r2SCAN meta-GGA run on tetragonal Ag₂PdSc in I4/mmm, #139, (110)-oriented surface finished: surface energy σ = 1.46 J/m^2
r2SCAN+rVV10 run on spinel Al₂Se₄Zn finished: computed VBM–CBM gap = 2.08 eV [lab value: Al2Se4Zn (I-4): band gap = 3.52 eV (13 K, optical energy gap)]
r2SCAN meta-GGA run on orthorhombic GaGe₃Ni₂ in C222₁, #20, (110)-oriented surface, spin-unpolarized finished: E_vac − EF = 4.72 eV
DD-RSH-CAM with spin-orbit coupling run on orthorhombic HfO₂ in Pca2₁, #29 finished: computed minimum direct energy gap less the fundamental gap with the dielectric-dependent range-separated hybrid DD-RSH-CAM = 0.30 eV
r2SCAN meta-GGA run on half-Heusler PtSbSc finished: largest principal effective mass of holes = 0.35 m_0, energy separation between the highest and second-highest valence bands at the VBM k-point = 0.00 eV, minimum energy spacing between the highest and second-highest valence bands near the band edge = 0.00 eV, energy separation between the VBM and the opposite-spin valence band edge = 0.00 eV
r2SCAN meta-GGA run on tetragonal Mo₄Si₃V in I4/mcm, #140 finished: lowest energy change on exchanging the positions of two dissimilar atoms = 0.07 eV
r2SCAN+rVV10 run on monoclinic N₆YZr₄ in C2/m, #12 finished: D_calc = 6.10 g/cm³, energy above the convex hull of competing phases = 128 meV per atom, crystal binding energy relative to isolated atoms = 7.05 eV atom⁻¹, Fermi-level density of states = 0.18 per eV per atom
rev-vdW-DF2 run on SiSe2 in P-3m1 finished: formation energy = -0.32 eV atom⁻¹ [lab value: SiSe2 (phase not stated): formation enthalpy = -177.6 kJ/mol (single crystal, 298.15 K, fluorine combustion calorimetry)]
r2SCAN meta-GGA run on orthorhombic InO₃Sc in Ibca, #73 finished: formation energy = -2.83 eV atom⁻¹
r2SCAN meta-GGA run on tetragonal IrTa₄ in I4/m, #87, (121)-oriented surface finished: surface energy σ = 2.68 J/m^2
r2SCAN meta-GGA run on Fe5Co4 in I4/mmm, (301) surface finished: E_vac − EF = 4.88 eV
r2SCAN+rVV10, against HSE06's band edges run on monoclinic HgMg₂Se₃ in Cc, #9, point defect Ag_{Hg} finished: acceptor level above the VBM = 0.89 eV, deepest defect level measured from the nearest band edge = 0.89 eV, peak emission energy Eem of the defect = 1.03 eV, defect capture barrier Eb (classical) = 0.97 eV
r2SCAN meta-GGA run on monoclinic Al₃Co₆Fe in P2₁/m, #11 finished: bulk modulus = 195 GPa
r2SCAN meta-GGA run on triclinic AuO₃₂Sn₈W₇ in P1, #1 (remark: the magnetic order is undecided) finished: maximum magnetic moment on an individual atom = 0.10 μB, μ_0M_s = 0.02 T
a search for surface states (r2SCAN) run on triclinic AlGa₇O₁₂ in P-1, #2 finished: computed band gap narrowing due to unoccupied surface states = 0.11 eV, computed intrusion of filled surface bands into the bulk gap = 0.00 eV, computed part of the energy gap Eg taken up by surface states = 0.11 eV
r2SCAN meta-GGA run on tetragonal O₄PaPr in I4₁/amd, #141 finished: D_calc = 8.71 g/cm³